crystal; symmetry; case; theory; remark; result; observed
gamma-In2S3; -; +2% biaxial strain in the (0001) plane; GW (G₀W₀@LDA); -; calculated band gap E_g 1.10 eV; In2S3 (γ, P-3m1): optical gap = 1.44 eV (300 K, Sb-doped, absorption)
hafnium zirconium chromium nitride (HfZr3Cr2N6); P-3m1; -; MACE-MPA-0 (machine-learned potential); -; wavenumber of the lowest-lying optical phonon at the Brillouin zone centre (negative if imaginary) 51.57 1/cm; -
Zr5CuPb3; P63/mcm; at 0.5 GPa; DFT (PBE); without LO-TO splitting; maximum zone-center phonon frequency (no LO-TO splitting) 225 1/cm; -
ErAl2; Fd-3m; -; PBE+U; -; net magnetization 1.08 μ_B/atom; net moment = 2.57 μB/atom (in a field of 7 T along [111], at 2 K, by dc magnetometry, on a single crystal)
CdI2-type NiTe2; -; -1% uniaxial strain along [0001]; DFT (LDA); -; wavenumber of the lowest-lying optical phonon at the Brillouin zone centre (negative if imaginary) 87.93 1/cm; -
α-Ti; P63/mmc; -2.4% biaxial strain in the (0001) plane, other dimensions held; DFT (PBE); -; calculated band gap E_g 0.00 eV; unstrained Ti (P63/mmc): band gap = 0 eV (a metal, no gap)
211 MAX phase AlCr2C; -; -; MACE-MPA-0 (machine-learned potential); -; average volume per atom 11.1 Å3/atom; -
tetragonal NaNbO3; P4/mbm; -1% biaxial strain in the (110) plane; DFT (PBEsol); doubtful; hole effective mass m_h* harmonically averaged over directions 1.589 m₀; -
Pd-Cu-Ni-Sn compound PdCuNiSn; F-43m; at 7.5 GPa; DFT (PBEsol); -; "length of lattice vector a 6.014 Å; crystallographic density D_x 10.61 g/cm3; average nearest-neighbor distance 2.604 Å; distance from tin to the closest atom in its first coordination shell 2.604 Å; maximum first-shell Sn–neighbour separation r_max 2.604 Å; (V − V_0)/V_0 -4.032 %"; -
zinc-blende Sn0.5Ge0.5; -; at 6 GPa; DFT (LDA); -; average volume per atom 25.4 Å3/atom; -
tantalum vanadium oxide (Ta3VO10); Amm2; -; PET-MAD-S 1.6 (machine-learned potential); without LO-TO splitting; maximum zone-center phonon frequency (no LO-TO splitting) 1021 1/cm; -
barium bismuth tantalum oxide (Ba2BiTaO6); Pmm2; +1.5% biaxial strain in the (100) plane; HSE06@PBE; -; calculated band gap E_g 3.11 eV; Ba2BiTaO6 (R-3): band gap = 3.2 eV (film, 40 nm, optical absorption)
Fe-Co-Ni compound FeCoNi2; F-43m; -; revPBE; -; "density of states within about 0.2 eV of the Fermi energy 1.107 states/eV per atom; Fermi-surface average of v_F 2.252 10⁵ m/s; spin polarisation of the electronic states near the Fermi level -70.58 %; max. atomic spin moment m_s 2.736 μB"; -
ordered PbS0.5Se0.5; P4/mmm; -; DFT (r2SCAN); -; formation energy from the elements -0.66 eV atom⁻¹; -
Zn2NCl; P3m1; -1% biaxial strain in the (0001) plane; PBE+D3(BJ); -; "elastic strain energy 2.129 meV per atom; average in-plane stress (σ_xx + σ_yy)/2 (tensile > 0) -2.023 GPa"; -
zinc-blende GaAs; -; -1.6% biaxial strain in the (001) plane; HSE06@PBE; -; calculated lowest direct bandgap 0.961 eV; unstrained GaAs (zincblende, F-43m): band gap = 1.42 eV (298 K)
Au2Pb; Fd-3m; -2% biaxial strain in the (001) plane; PBE0; -; calculated band gap E_g 0.00 eV; unstrained Au2Pb (Fd-3m): band gap = 0 eV (a metal, no gap)
VTi3Si2Ge2; Pmmm; -0.8% biaxial strain in the (001) plane; DFT (r2SCAN); -; "length of lattice vector a 3.551 Å; lattice parameter b 4.402 Å; lattice constant c 7.521 Å; crystallographic density D_x 5.593 g/cm3; average nearest-neighbor distance 2.574 Å; distance from vanadium to the closest atom in its first coordination shell 2.551 Å"; -
potassium iodide (KI); Pm-3m; -; DFT (r2SCAN); without LO-TO splitting; maximum zone-center phonon frequency (no LO-TO splitting) 78 1/cm; KI (Fm-3m): highest zone-centre phonon = 101 cm⁻¹ (film, far-infrared transmission)
ordered Mo0.5W0.5S2; P-6m2; -0.5% biaxial strain in the (0001) plane; PBE+D3(BJ); -; average volume per atom 17.2 Å3/atom; -
copper indium aluminum sulfide (Cu2InAlS4); I-4; +1% biaxial strain in the (001) plane; DFT (PBE); -; "elastic strain energy 0.928 meV per atom; average in-plane stress (σ_xx + σ_yy)/2 (tensile > 0) 0.762 GPa"; -
Cd2ZnSe3; P3m1; -; MACE-MPA-0 (machine-learned potential); -; "Hill-averaged shear modulus G_H 15.18 GPa; Young's modulus (Voigt–Reuss–Hill average) 40.81 GPa; elastic stiffness constant C11 67.44 GPa; elastic stiffness constant C12 32.33 GPa; elastic stiffness constant C13 28.42 GPa; elastic stiffness constant C33 79.34 GPa"; -
ordered Hf0.5Zr0.5O2; Pc; at 16 GPa; DFT (PBEsol); doubtful; average electron effective mass 0.88 m₀; -
Ga2CdZn2GeO8; Cm; -1.5% uniaxial strain along [010]; WC; -; average electron effective mass 0.15 m₀; -
platinum telluride (PtTe); P63/mmc; -; DFT (PBE); -; "density of states within about 0.2 eV of the Fermi energy 0.546 states/eV per atom; Fermi-surface average of v_F 6.627 10⁵ m/s"; -
Hf-Ir-Ag-Sn compound Hf2IrAgSn2; R3m; +1.6% uniaxial strain along [1-100]; DFT (PBE); doubtful; average electron effective mass 0.42 m₀; -
zinc tin oxide (ZnSnO3); Pnma; -; MACE-MPA-0 (machine-learned potential); -; relative energy vs. the P2/c polymorph -103.4 meV per atom; -
Sc5InN6; P-3m1; -; WC; doubtful: it includes the strain energy of another functional's geometry; formation energy from the elements -1.71 eV atom⁻¹; -
SnTiSi2O8; Cmmm; -; MACE-MPA-0 (machine-learned potential); -; wavenumber of the lowest-lying optical phonon at the Brillouin zone centre (negative if imaginary) 156.2 1/cm; -
SbAlP2; R3m; -; PET-OMAD-S (machine-learned potential); -; wavenumber of the lowest-lying optical phonon at the Brillouin zone centre (negative if imaginary) 65.60 1/cm; -
Pt4GeSi3; Pm; -; DFT (PBE); doubtful: it includes the strain energy of another functional's geometry; formation energy from the elements -0.59 eV atom⁻¹; -
Al-Cu compound AlCu; P4/mmm; -; DFT (PBEsol); -; average volume per atom 13.0 Å3/atom; AlCu (C2/m): volume = 14.03 Å³/atom (diffraction)